Simulation summary

Ga2B2AsP3 [Pm] by DFT (PBEsol) (remark: doubtful: the gap is so narrow that the bands may be inverted) => harmonic mean of the directional hole effective masses 0.333 m_0
CoPt2NiSi2 (cobalt platinum nickel silicide) [R3m, rhombohedral], +1.5% biaxial strain in the (0001) plane by r2SCAN meta-GGA => cell length a 3.864 angstrom, lattice parameter c 19.13 angstrom, volumetric mass density 11.36 g/cm3, average nearest-neighbor distance 2.284 angstrom, minimum first-shell distance around Ni 2.236 angstrom, longest Ni–neighbour distance in the first coordination sphere 2.335 angstrom
Ge5Si7 [P3m1, trigonal], on the lattice of Sn5Si7 by HSE06 hybrid DFT => calculated electronic band gap 0.39 eV
γ′-Co3Ti by MN15-L (remark: doubtful) => mean density of states in a window of roughly ±0.2 eV centred on E_F 0.825 states/eV per atom, average Fermi velocity 2.938 10⁵ m/s, spin polarization near E_F -88.19 %, highest spin magnetic moment among all atomic sites 1.493 μ_B
2H-silicon carbide, started as wurtzite by r2SCAN meta-GGA (remark: without LO-TO splitting) => highest phonon wavenumber at q = 0 (without LO–TO splitting) 848 1/cm; vs measured: SiC (3-layer polytype, F-43m): highest zone-centre phonon = 795 cm⁻¹ (Raman)
magnesium germanium nitride [R-3m, rhombohedral], -1% biaxial strain in the (10-10) plane by DFT (PBEsol) => strain energy per atom 2.812 meV per atom, mean in-plane stress σ_∥ (positive = tensile) -4.744 GPa
Nb-Au-Li compound NbAuLi [Cmme, orthorhombic], on the lattice of NbAuAg by r2SCAN meta-GGA => mean density of states in a window of roughly ±0.2 eV centred on E_F 0.448 states/eV per atom
InGa3Al2N6 (indium gallium aluminum nitride) [C222, orthorhombic] by r2SCAN meta-GGA => harmonic mean of the directional hole effective masses 0.475 m_0
CdZn2Te3 (cadmium zinc telluride) [Cmc2_1, orthorhombic] by r2SCAN meta-GGA => V/N 30.7 Å³/atom
PtAu [Pmma] by EAM (force field) => V/N 16.0 Å³/atom
LaRh2Zn2B (lanthanum rhodium zinc boride) [P4/mmm, tetragonal] by HSE06 hybrid DFT => V/N 16.4 Å³/atom
infinite-layer CuSrO2 [P4/mmm, tetragonal], +0.8% biaxial strain in the (001) plane by DFT (PBEsol) => calculated electronic band gap 0.00 eV; vs measured: unstrained CuSrO2 (phase not stated): optical gap = 1.8 eV
Mg3HgS4 [P-43m] by DFT-LDA => V/N 22.5 Å³/atom
Ca-Ni compound CaNi [P6_3/mmc, hexagonal] by DFT (PBEsol) => ΔE_f -0.03 eV atom⁻¹
TaLa2NaSO5 [Pc, monoclinic] by BEEF-vdW (remark: doubtful: it includes the strain energy of another functional's geometry) => ΔE_f -2.90 eV atom⁻¹
Ba-Mg-In compound BaMgIn3 [I-4m2, tetragonal] by OFR2 => ΔE_f -0.46 eV atom⁻¹
CsRbTe2 [Pmc21], -1% biaxial strain in the (001) plane by DFT (PBEsol) => calculated smallest valence-to-conduction band gap at the same k-point 1.033 eV
Hf-Ru-Ni-Zn compound HfRuNiZn [Pmmm, orthorhombic] by vdW-DF => mean density of states in a window of roughly ±0.2 eV centred on E_F 0.197 states/eV per atom, average Fermi velocity 4.448 10⁵ m/s
Zr-Co-Cu compound ZrCo4Cu [F-43m, cubic] by DFT (PBEsol) => cell length a 6.644 angstrom, volumetric mass density 8.846 g/cm3, average nearest-neighbor distance 2.475 angstrom, average distance between Co and its 6 nearest neighbours 2.349 angstrom
alpha-bismuth telluride, +1.5% uniaxial strain along [11-20] by RS-DDH => calculated smallest valence-to-conduction band gap at the same k-point 0.570 eV; vs measured: unstrained Bi2Te3 (R-3m): smallest direct gap = 0.18 eV
Ba2TaSnO6 (barium tantalum tin oxide) [P4/mmm, tetragonal] by DFT-LDA => V/N 14.0 Å³/atom
Ba-Pt-Au compound Ba2PtAu [Amm2, orthorhombic] by r2SCAN meta-GGA => V/N 31.5 Å³/atom
B2CS [I-42d] by SCAN (remark: doubtful: it includes the strain energy of another functional's geometry) => ΔE_f -0.28 eV atom⁻¹
Y-Au-Ga compound Y3Au2Ga [P4/mmm, tetragonal] by DFT (PBEsol) => V/N 22.3 Å³/atom